DFT results

- SnSr3S [Pm-3m]: HSE12s calculated band gap 0.3 eV
- Mo15Ta [Pm-3m]: HSE06 hybrid DFT calculated band gap 0.0 eV
- Fe2CaB2 [I4/mmm]: HISS calculated band gap 0.0 eV
- Hg2STe [Pmc2_1], lattice parameters set to Pb2STe values: HSE06 hybrid DFT calculated band gap 0.5 eV
- VMoCr2N4 [P-6m2], ordered, space group P-6m2, 18% unlike pairs: WC calculated band gap 0.0 eV
- CsCl-type RuTi, +1.5% strain along the [111] axis, no transverse cell relaxation: SCAN calculated band gap 0.0 eV; vs experiment: unstrained RuTi (B2, Pm-3m): band gap 0 eV (a metal, no gap)
- Al4CoU [P-62m], +2% strain applied along the [0001] axis: r2SCAN meta-GGA (remark: doubtful) calculated band gap 0.0 eV
- La4PdAg3 [Pmm2], +1.5% biaxial strain in the (001) plane, other dimensions held: HSE06 hybrid DFT calculated band gap 0.0 eV
- Ru2NbV3 [P4/mmm], lattice parameters set to V3NbFe2 values: r2SCAN meta-GGA calculated band gap 0.0 eV
- Cu2SrGeS4 [P3_221]: MS0 calculated band gap 1.5 eV; vs experiment: Cu2SrGeS4 (trigonal): band gap 2.8 eV
- TiSn2O4 [P4_2/mbc]: DD-RSH-CAM calculated band gap 2.2 eV; vs experiment: optical gap 1.5 eV (roughly, the onset of the photovoltage, at an unstated temperature, by surface photovoltage spectroscopy, on a powder)
- Pd2HfSe6 [C2/m]: HSE06 hybrid DFT calculated band gap 0.3 eV
- CuPd6Nb [Amm2], +3% biaxial strain in (010), no Poisson relaxation: r2SCAN meta-GGA calculated band gap 0.0 eV
- Hg6TeSe5 [P1], lattice parameters set to Cd6TeSe5 values: HSE06 hybrid DFT calculated band gap 0.9 eV
- Al3CuPtNi [Pmm2], at p = 2.5 GPa: SG4 calculated band gap 0.0 eV
- C3H6Cl6Si3 [P-1], at p = 1 GPa: DD-RSH-CAM calculated band gap 8.5 eV
- tetragonal RuTa, at p = 8 GPa: HSE06 hybrid DFT calculated band gap 0.0 eV
- MgMn4S3Se2 [R3m], on the lattice of MgCd4S3Se2: HSE06 hybrid DFT calculated band gap 1.7 eV
- Na2SiMoN4 [I-4], +4.5% equibiaxial strain in (001): PBEsol+DMFT calculated band gap 2.9 eV
- AuAg2K3As2 [P2_1/m]: HSE06 hybrid DFT calculated band gap 1.7 eV
- Hf2N2Se [Immm]: r2SCAN meta-GGA calculated band gap 2.4 eV
- Ga2S2Te [Immm]: WC calculated band gap 0.0 eV
- PtVNb2 [P4_2/mmc], antiferromagnetic order between adjacent (100) planes: r2SCAN meta-GGA calculated band gap 0.0 eV
- spinel Ti2ZnO4, -2% equibiaxial strain in (111): DFT (PBEsol) calculated band gap 0.0 eV